tetragonal SrTiO3 in I4/mcm, +1.2% shear strain between [110] and [001] | PBEsol (remark: without LO-TO splitting) | highest phonon wavenumber at q = 0 (without LO–TO splitting) 820 cm^-1 [experimental value: unstrained SrTiO3 (cubic perovskite, Pm-3m): highest zone-centre phonon 546 cm⁻¹ (earlier experimental reports)]
LuGaO3 in R-3c | HISS (remark: without LO-TO splitting) | highest phonon wavenumber at q = 0 (without LO–TO splitting) 770 cm^-1
zinc-blende CoN, under uniaxial strain of -4.5% in the [110] direction, other dimensions fixed | r2SCAN (remark: without LO-TO splitting) | highest phonon wavenumber at q = 0 (without LO–TO splitting) 697 cm^-1
AlBN2 in P-4m2, -1% biaxial strain in the (001) plane | PBEsol (remark: without LO-TO splitting) | highest phonon wavenumber at q = 0 (without LO–TO splitting) 1079 cm^-1
GeSi3 in I-42d | HSE06 (remark: without LO-TO splitting) | highest phonon wavenumber at q = 0 (without LO–TO splitting) 510 cm^-1 [experimental value: Si0.75Ge0.25 (diamond-type random alloy, Fd-3m): highest zone-centre phonon 502 cm⁻¹ (film, 300 K, Raman scattering)]
Ca4Cu3AuGa2 in Cm, +1% biaxial strain in the (001) plane | PBEsol (remark: without LO-TO splitting) | highest phonon wavenumber at q = 0 (without LO–TO splitting) 207 cm^-1
KTlPb2Cl6 in R3, +3% biaxial strain in the (10-10) plane, other dimensions held | PBEsol (remark: without LO-TO splitting) | highest phonon wavenumber at q = 0 (without LO–TO splitting) 221 cm^-1
HgBeGeS₄ in I-4, at the lattice parameters of BeHgGeSe₄ | HSE06 (remark: without LO-TO splitting) | highest phonon wavenumber at q = 0 (without LO–TO splitting) 455 cm^-1
TlKO₂ in R-3m | PBEsol+D4 (remark: without LO-TO splitting) | highest phonon wavenumber at q = 0 (without LO–TO splitting) 421 cm^-1
Cd₈S₆SeTe in R3m, +1% [0001] uniaxial strain | r2SCAN (remark: without LO-TO splitting) | highest phonon wavenumber at q = 0 (without LO–TO splitting) 289 cm^-1
ZrSHCl in R3m, +1.2% [1-100] uniaxial strain | r2SCAN+D3(BJ) (remark: without LO-TO splitting) | highest phonon wavenumber at q = 0 (without LO–TO splitting) 1345 cm^-1
GeO₂ in Ima2, +2% [100] uniaxial strain | r2SCAN (remark: without LO-TO splitting) | highest phonon wavenumber at q = 0 (without LO–TO splitting) 991 cm^-1 [experimental value: unstrained GeO2 (rutile, P42/mnm): highest zone-centre phonon 870 cm⁻¹ (B2g Raman)]
Co2Si in P-62m, on the lattice of Pd2Si | r2SCAN (remark: without LO-TO splitting) | highest phonon wavenumber at q = 0 (without LO–TO splitting) 355 cm^-1
AlGa₃InSb₅ in R3m, (0001) in-plane biaxial strain of +1% | PBEsol (remark: without LO-TO splitting) | highest phonon wavenumber at q = 0 (without LO–TO splitting) 312 cm^-1
In₂Ag₄CaSr₅ in C2/m | r2SCAN (remark: without LO-TO splitting) | highest phonon wavenumber at q = 0 (without LO–TO splitting) 163 cm^-1
Al₂Ag₃Cd₃ in P-62m | PET-OMAD-S (machine-learned potential) (remark: without LO-TO splitting) | highest phonon wavenumber at q = 0 (without LO–TO splitting) 264 cm^-1